DFT results

crystal; space group; case; functional; remark; highest phonon wavenumber at q = 0 (without LO–TO splitting) [cm⁻¹]; experimental value
wurtzite zinc telluride; -; -; PET-MAD-S 1.6+D3(BJ) (machine-learned potential); without LO-TO splitting; 186; ZnTe (zinc blende, F-43m): highest zone-centre phonon 177 cm⁻¹ (single crystal, 300 K, off-resonance Raman)
AmP; Fm-3m; -; GGA-PBEsol; without LO-TO splitting; 219; -
H8NC3Cl; P21/c; -; r²SCAN; without LO-TO splitting; 3131; -
BaYSe2Cl; P4/mmm; -; LDA; without LO-TO splitting; 369; -
Sc3Zn4Si4; Immm; -; PET-OMat-S (machine-learned potential); without LO-TO splitting; 360; -
Ta6Ni7; R-3m; -; GGA-PBEsol; without LO-TO splitting; 355; -
Ag3NbS2Se2; Cmm2; -; r²SCAN; without LO-TO splitting; 388; -
ZnNiN; P4/mmm; -; MACE-MPA-0 (machine-learned potential); without LO-TO splitting; 785; -
C4H2N2O4; P21/c; at 1.5 GPa; rVV10; without LO-TO splitting; 3151; -
MgP2; Cmce; -; SevenNet-l3i5 (machine-learned potential); without LO-TO splitting; 445; -
In4Al2N3As3; P3m1; -; MACE-MPA-0 (machine-learned potential); without LO-TO splitting; 559; -
Mn2Co3Si; P63/mmc; -; MACE-MPA-0 (machine-learned potential); without LO-TO splitting; 438; -